Calculated properties

Task: estimate the PET-MAD-S 1.6 (machine-learned potential) result for trigonal Nb2TiC3 in P-3m1 (remark: without LO-TO splitting).
Answer: highest zone-center phonon frequency 584 cm-1

Q: What does PBE+D3(BJ) give for rhombohedral CdCl2 in R-3m (remark: without LO-TO splitting)?
A: The highest zone-center phonon frequency is 222 cm-1.

Q: What does DFT (PBEsol) give for cubic ZnLiN in F-43m (+1.5% (111) biaxial strain) (remark: without LO-TO splitting)?
A: The highest zone-center phonon frequency is 485 cm-1.

Experiment gives MgF2 (P42/mnm) a highest zone-centre phonon of 511.2 cm⁻¹ (rutile, single crystal, 300 K, Raman spectroscopy).
Task: estimate the DFT (PBEsol) result for rutile MgF2 (remark: without LO-TO splitting).
Answer: highest zone-center phonon frequency 501 cm-1

When SiO2 (P41212) is measured, the highest zone-centre phonon is 1196 cm⁻¹ (powder, infrared spectroscopy).
Q: What does PET-OMAD-S (machine-learned potential) give for alpha-cristobalite SiO2 in P41212 (remark: without LO-TO splitting)?
A: The highest zone-center phonon frequency is 1165 cm-1.

Task: estimate the DFT (PBEsol) result for cristobalite-type BPO4 in I-4 (+1.5% biaxial strain in the (100) plane) (remark: without LO-TO splitting).
Answer: highest zone-center phonon frequency 1100 cm-1

Task: estimate the PET-MAD-S 1.6 (machine-learned potential) result for tetragonal RuTiGe in P4/nmm (remark: without LO-TO splitting).
Answer: highest zone-center phonon frequency 334 cm-1

Task: estimate the DFT (PBEsol) result for tetragonal SnCd3S4 in P4/mmm (remark: without LO-TO splitting).
Answer: highest zone-center phonon frequency 257 cm-1

Task: estimate the r2SCAN meta-GGA result for hexagonal Mo3TaN4 in P-6m2 (remark: without LO-TO splitting).
Answer: highest zone-center phonon frequency 628 cm-1

Q: What does DFT (PBEsol) give for tetragonal Al4CuRh in I422 (remark: without LO-TO splitting)?
A: The highest zone-center phonon frequency is 354 cm-1.

Task: estimate the MACE-MPA-0 (machine-learned potential) result for Zr2Mo2CN in I-4m2 (remark: without LO-TO splitting).
Answer: highest zone-center phonon frequency 593 cm-1

As measured, C (diamond, Fd-3m) at ambient pressure has a highest zone-centre phonon of 1332 cm⁻¹ (single crystal, Raman).
Q: What does DFT (PBEsol) give for C in Fd-3m (at 20 GPa) (remark: without LO-TO splitting)?
A: The highest zone-center phonon frequency is 1364 cm-1.

Q: What does DFT (PBEsol) give for tetragonal Ga2Cd2Sr in I4/mmm (remark: without LO-TO splitting)?
A: The highest zone-center phonon frequency is 215 cm-1.

Q: What does DFT (PBE) give for α-GaLiO2 in R-3m (remark: without LO-TO splitting)?
A: The highest zone-center phonon frequency is 553 cm-1.

Q: What does MACE-MPA-0 (machine-learned potential) give for tetragonal ZrVCSi in P4/mmm (remark: without LO-TO splitting)?
A: The highest zone-center phonon frequency is 429 cm-1.

Task: estimate the DFT (PBEsol) result for trigonal SnCuPdSb in P3m1 (remark: without LO-TO splitting).
Answer: highest zone-center phonon frequency 225 cm-1

Task: estimate the PET-OMAD-S (machine-learned potential) result for LiPtIn2 in Fm-3m (remark: without LO-TO splitting).
Answer: highest zone-center phonon frequency 302 cm-1

Experimentally, PbS (Fm-3m) has a highest zone-centre phonon of 65 cm⁻¹ (at 300 K).
Task: estimate the DFT (PBEsol) result for galena (PbS) in Fm-3m (remark: without LO-TO splitting).
Answer: highest zone-center phonon frequency 74 cm-1

Task: estimate the DFT-LDA result for NiAs-type PtSn in P63/mmc (at 6 GPa) (remark: without LO-TO splitting).
Answer: highest zone-center phonon frequency 212 cm-1

Experiment gives unstrained BN (hexagonal, AA' stacking, P63/mmc) a highest zone-centre phonon of 1366 cm⁻¹ (Raman spectroscopy).
Q: What does revPBE+D3(BJ) give for wurtzite BN (+2% (10-10) biaxial strain) (remark: without LO-TO splitting)?
A: The highest zone-center phonon frequency is 1110 cm-1.

Task: estimate the r2SCAN meta-GGA result for hexagonal AlRu in P-6m2 (remark: without LO-TO splitting).
Answer: highest zone-center phonon frequency 391 cm-1

Experimentally, CsCl (Pm-3m) has a highest zone-centre phonon of 101 cm⁻¹ (film, far-infrared transmission).
Task: estimate the DFT-LDA result for α-CsCl (remark: without LO-TO splitting).
Answer: highest zone-center phonon frequency 112 cm-1

Task: estimate the DFT (PBEsol) result for cubic ScLa3N in Pm-3m (remark: without LO-TO splitting).
Answer: highest zone-center phonon frequency 259 cm-1

Q: What does PET-OMAD-S (machine-learned potential) give for hexagonal CuIr3 in P-6m2 (remark: without LO-TO splitting)?
A: The highest zone-center phonon frequency is 237 cm-1.